First-principles data

With r2SCANh, of the electrons alone, at long wavelengths, we obtain for RbPrO₂ (R-3m) a birefringence of 0.141 and a refraction index of 1.859.
With GGA-PBEsol, we obtain for CoPbGe (F-43m) a net magnetic moment μ of 0.0 Bohr magnetons per atom.
With Meep, on r2SCAN+rVV10 with the gap of HSE06, we obtain for Pb₂Ti₃O₈ (C2/m) a flat-lens zone efficiency η under 365 nm illumination of 82.4 %.
With strained cells' stresses (r2SCAN+rVV10), we obtain for Zn₃SeS₂ (Fdd2) an AMSET input longitudinal modulus of 121 GPa.
In experiments on CaSnO3 (Pnma), the optical gap is 4.44 eV (at an unstated temperature). With r2SCANh, we obtain for orthorhombic CaSnO₃ a computed energy band gap of 4.2 eV.
Experimentally, MgGa2S4 (C2/c) has a volume of 20.81 Å³/atom (diffraction). With r2SCAN+rVV10, we obtain for MgGa₂S₄ (P-3m1) an average volume per atom of 21 Å³ per atom.
With PBEsol with the coupling to phonons, we obtain for PdGe2 (Pnnm) an electronic heat capacity coefficient γel of 3.55 mJ/(mol K²).
Calculations on CaAcZn₂ (Fm-3m) with r2SCAN meta-GGA yield a width of the hyperbolic energy window of 0.00 eV, a C* value in CIELAB colour space of 8, a color coordinate L* of 83, a CIELAB red–green component of 0.00, a CIE b* of -8 and a minimum plasma energy over polarizations of 4.69 eV.
Calculations on Ti6In2O (C2/m) (gap: HSE06, wavelength: 248, period: 100, width: 30, height: 150) with PBEsol, with independent particles yield a film n at 248 nm of 1.92 and an imaginary part of the film's refractive index at 248 nm of 2.33.
With HSE06 hybrid DFT, we obtain for LaPdBi (F-43m) a heat of formation of -1.2 eV/atom.
With Boltzmann equation in the hybrid HSE06, we obtain for Rh₂UO₆ (P4₂/mnm) a ratio of coherences' conductivity κC to total lattice thermal conductivity at room temperature (Boltzmann equation, HSE06) of 1.20 %, a max/min LTC anisotropy at room temperature (DFT-HSE06 + BTE) of 1.19, a lattice thermal conductivity along the least conductive direction at room temperature (BTE, HSE06) of 28.89 W m-1 K-1, a mean relative phonon linewidth at room temperature (BTE, HSE06) of 0.61 % and a Tr(κph)/3 at room temperature at the HSE06 level of 30.7 W m-1 K-1.
With Boltzmann equation in r2SCAN+U, we obtain for Ni₂GeO₄ (Fd-3m) (remark: without scattering by spins) a κL,max/κL,min at room temperature from the r²SCAN+U phonon BTE of 1.00, a κ_lat along the lowest-conductivity axis (T = 300 K, BTE, r²SCAN+U) of 37.13 W m-1 K-1, a directionally averaged κL at room temperature (BTE, r2SCAN+U) of 37.13 W m-1 K-1 and an average κ_lat (r2SCAN+U, 300 K, grain size 20 nm) of 7.85 W m-1 K-1.
With Boltzmann equation in r2SCAN+U, we obtain for γ-Ni₂SiO₄ a κC/(κP + κC) at room temperature (r2SCAN+U phonon BTE) of 1.62 % and an average phonon linewidth-to-frequency ratio at room temperature from the Boltzmann transport equation with r2SCAN+U of 0.97 %.
With the Boltzmann equation for a metal (on r2SCAN's electron-phonon coupling, with PBEsol's spin-orbit correction), we obtain for Th₃Pd₂Al₇ (R-3m) an electronic mean free path ℓ at room temperature from r²SCAN, with any spin–orbit coupling correction included of 5.0 nm, a phonon-limited electrical resistivity at room temperature of 72.11 μΩ cm, an electrical resistivity of a square nanowire 8 nm wide at room temperature (r2SCAN, with any SOC correction) of 99.3 μΩ cm, a Drude momentum relaxation time of electrons at room temperature in r2SCAN, with any spin-orbit coupling correction included of 12.3 fs, a r2SCAN electrical resistivity anisotropy ratio (max/min, including any SOC correction) of 1.48 and a phonon-limited resistivity at room temperature along the most conductive direction (r2SCAN, with any spin-orbit correction) of 64.34 μΩ cm.
Calculations on a (170)-oriented SrIrIn₂ surface (Cmcm) with r2SCAN meta-GGA yield a work function of 3.0 eV.
With r2SCAN meta-GGA, we obtain for Cu₂SiS₃ (P2₁/c) a net magnetic moment μ of 0.0 Bohr magnetons per atom.